BP in P-6m2, neutral O interstitial, 36-atom cell, P-rich | rev-vdW-DF2 | E_form -1.34 eV
Nb3VC2 in P3m1, (11-20) surface, 6.2 Å film | GGA-PBE | surface energy 3.01 J m⁻²
HfN2W(11-20) surface in P-6m2, 5.9 Å thick | GGA-PBEsol (remark: doubtful: it includes the strain energy of another functional's geometry) | surface energy 2.85 J m⁻²
rock salt OZn in Fm-3m | r²SCAN | volume 9.7 A^3/atom; vs measured: OZn (P63mc): volume 11.90 Å³/atom (298 K, diffraction)